First-principles data

PBEsol predicts that a (11-20)-oriented Mg4S2SeTe surface [P3m1] (8.4 Å thick layer) has an ionization energy of 5.80 eV.
PBEsol predicts that a (110)-oriented beta-mercury(II) sulfide surface (4.2 Å thick layer) has an electron affinity of 4.31 eV.
r2SCAN predicts that a neutral gallium monovacancy (V_Ga) in Al3GaO6 [R3] (cell size N_atoms = 40) has a mean outward shift of the defect site's first shell of neighbours of 0.130 Å and a largest shift of a host atom of 0.267 Å.
PBE+D3(BJ) predicts that L1₀-ordered AuAg has a volume of 17.0 Å³/atom.
PBEsol gives IrTiSi2 [P2_1/m] a shortest distance between two atoms of 2.423 Å.
As measured, undoped Al2SiO5 (Pnma) has a band gap of 9.1 eV (single crystal, XPS valence edge plus core-level electron energy loss onset). PBEsol predicts that indium incorporated on the aluminum sublattice (In_Al) (4-fold site) in sillimanite (Al2SiO5) (sublattice concentration 1/8) has a theoretical widest gap near the Fermi level of 4.094 eV and a theoretical gap between filled and empty levels of 4.094 eV.
PBEsol gives neutral antisite cobalt on the aluminum sublattice (Co_Al) (10-fold site) in Al9PdCoEu [P-6m2] (supercell size: 24 atoms, reference: pure elements) a defect formation energy of 0.13 eV.
rVV10 gives a nanosheet of WSTe [R3m] (thickness 1 layer) a theoretical band gap of 1.30 eV.